DFT results

With r²SCAN, we obtain for MnFeGe₂ (P2₁, #4) a density of electronic states g(E) within roughly 0.2 eV on either side of the Fermi level of 0.508 states/eV per atom, a degree of spin polarisation around EF of -6.70 % and a highest spin moment of any atom of 2.711 μB. Calculations on Ba₂SrZr₃O₉ (P3̄m1, #164) with GGA-PBE yield an average volume per atom of 15.0 Å^3/atom. With r²SCAN, we obtain for TiC (Fm-3m) (on the lattice of TiN) a density of electronic states g(E) within roughly 0.2 eV on either side of the Fermi level of 0.126 states/eV per atom, an arithmetic mean of the Voigt and Reuss shear moduli of 224.9 GPa, a Young's modulus E in the Hill approximation of 552.9 GPa, an elastic stiffness constant C11 of 699.3 GPa, an elastic stiffness constant C12 of 160.3 GPa and an elastic stiffness constant C44 of 199.3 GPa. When unstrained TiC (Fm-3m) is measured, the shear modulus is 183 GPa (polycrystal, 298 K) and the C12 is 113 GPa. When unstrained TiC (NaCl structure, Fm-3m) is measured, the C11 is 500 GPa and the C44 is 175 GPa. When unstrained TiC (fcc, Fm-3m) is measured, the Young's modulus is 450 GPa. Calculations on fcc titanium with MEAM (force field) yield a bulk modulus B0 of 109 GPa. In experiments on Ti (α (hcp), P63/mmc), the bulk modulus is 105.1 GPa. With PBE+D3(BJ), we obtain for GaAl₁₁ (Amm2, #38) (+3.38% shear strain between [010] and [001]) a density of electronic states g(E) within roughly 0.4 eV on either side of the Fermi level of 0.379 states/eV per atom. With r²SCAN, we obtain for WTeO₆ (P4/mmm, #123) (remark: doubtful) a density of electronic states g(E) within roughly 0.2 eV on either side of the Fermi level of 0.034 states/eV per atom. Calculations on HfZrSe4 (P-4m2) (at 1 GPa) with TASK yield a computed E_gap of 1.15 eV. With GGA-PBE, we obtain for CdInAlO₄ (Imma, #74) (+2.4% biaxial strain in the (001) plane) a unit-cell parameter a of 6.241 Å, a b-axis length of 6.588 Å, a cell parameter along the c axis of 8.723 Å, a mass density of 5.893 g/cm³, an average nearest-neighbor distance ⟨dNN⟩ of 2.031 Å and a minimum first-shell coordination distance d_min of O of 1.919 Å. Calculations on Au₄MnO₄ (I4̄2m, #121) (-1.5% uniaxial strain along [001]) with GGA-PBE yield a computed E_gap of 0.00 eV. With r²SCAN, we obtain for a sheet of GeBi2Te4 (+1% uniaxial strain along a shortest lattice vector) an average nearest-neighbor distance ⟨dNN⟩ of 3.019 Å, a thickness excluding van der Waals radii of 11.29 Å, a minimum first-shell coordination distance d_min of Ge of 2.833 Å, a longest Ge bond length in the first coordination shell of 2.851 Å and a lateral strain ε_lat (in-plane) of -0.245 %. Calculations on AlGaSb₂ (P3m1, #156) with GGA-PBE yield an average volume per atom of 30.1 Å^3/atom. Calculations on a freestanding sheet of Ga₄TeSeS₂ with LDA (remark: doubtful) yield a VBM depth below vacuum of 5.45 eV.